crystal & space group & case & theory & remark & electron effective mass m* [mₑ] & observed \\
\hline
K5Sr2P3 & Fmmm & - & PBE & - & 0.18 & - \\
ordered Sn0.5Ge1.5SiN4 & Imm2 & +2% isotropic strain within the (001) plane & PBE & - & 0.23 & - \\
ScBiAl2O6 & R32 & - & PBEsol & - & 0.47 & - \\
macedonite (lead titanate) & - & - & PBEsol & doubtful & 0.80 & - \\
strontium titanate (SrTiO3) & P63/mmc & - & AM05 & - & 0.63 & SrTiO3 (Pm-3m): electron mass = 1.5 mₑ (a cyclotron mass, at a low temperature, by quantum oscillations, on electron-doped single crystals) \\
ordered ZnS0.6Te0.4 & C2 & +1% [010] uniaxial strain & PBEsol & - & 0.12 & - \\
Cd3Hg3Be5ZnS12 & P31m & -1.5% biaxial strain in the (0001) plane & GLLB-SC & - & 0.23 & - \\
MgZn5O6 & Cm & -2.4% isotropic strain within the (001) plane & PBE & - & 0.19 & - \\
Pb2SnTiO6 & P4/mmm & - & PBE & doubtful: the differences between the cells may be largely numerical noise or rounding & 0.76 & - \\
MgSnV2O8 & Amm2 & - & PBEsol & doubtful & 1.37 & - \\
Al4GeO8 & C2/m & - & revPBE+D3 & - & 0.44 & - \\
GaAlO3 & R32 & - & PW91 & - & 0.32 & - \\
alpha-quartz silica & P3221 & at 1.5 GPa & LDA & - & 0.49 & SiO2 (amorphous): electron mass = 0.5 m_e (film, tunnelling effective mass, thermally grown thin oxide, Fowler-Nordheim tunnelling) \\
R-phase bismuth ferrite & - & - & PBEsol & doubtful & 4.48 & - \\
ordered Ba0.5Sr0.5O & R-3m & - & PBEsol+D3(BJ) & - & 0.50 & - \\
MoTe4Br & P-1 & - & PBE & - & 0.44 & - \\
LaYTa2O8 & P2 & strained +1.5% in shear between [010] and [100] & PBE & - & 1.83 & - \\
titanium dioxide(B) & - & +1.5% [010] uniaxial strain & PBEsol & - & 2.21 & unstrained TiO2 (anatase, I41/amd): electron mass = 1 m_e (smallest effective mass, slightly oxygen-deficient) \\
alpha-magnesium sulfate & - & -1.5% [010] uniaxial strain & r²SCAN & - & 0.49 & - \\
TiRuO3 & R3c & - & PBE & - & 1.38 & - \\
Mg3SSe2 & I-4m2 & - & revPBE+D3(BJ) & - & 0.22 & - \\
willemite-II silicon nitride & - & +2% isotropic strain within the (001) plane & PBEsol & - & 0.55 & Si3N4 (amorphous): electron mass = 0.5 m_e (film, approximate value) \\
cadmium chloride (CdCl2) & - & 2D slab & PBEsol & - & 0.47 & - \\
zirconium germanate (ZrGeO4) & Cmmm & - & PW91 & - & 0.38 & - \\
ordered GaTe0.75Se0.25 & P3m1 & +3% [0001] uniaxial strain & PBE+D3 & - & 0.13 & - \\
boron nitride (BN) & P-6m2 & +3% isotropic strain within the (0001) plane & r2SCAN+rVV10 & - & 0.79 & - \\
CdZnW2O8 & P2 & +1.5% biaxial strain in the (010) plane & PBEsol & - & 1.89 & - \\
La2YLuO6 & Pm & -3% [100] uniaxial strain & PBE & - & 1.36 & - \\
zirconium oxysulfide (ZrOS) & I-4m2 & - & PBEsol & doubtful: the gap is so narrow that the bands may be inverted & 0.17 & - \\
ordered Al0.5Ga0.5P & P3m1 & - & PBE+D3(BJ) & - & 0.36 & - \\
GeSi2N4 & Cc & -1.5% biaxial strain in the (001) plane & LDA & - & 1.02 & - \\
HInO2 & Pmn21 & -1.2% isotropic strain within the (001) plane & PBEsol & - & 0.23 & - \\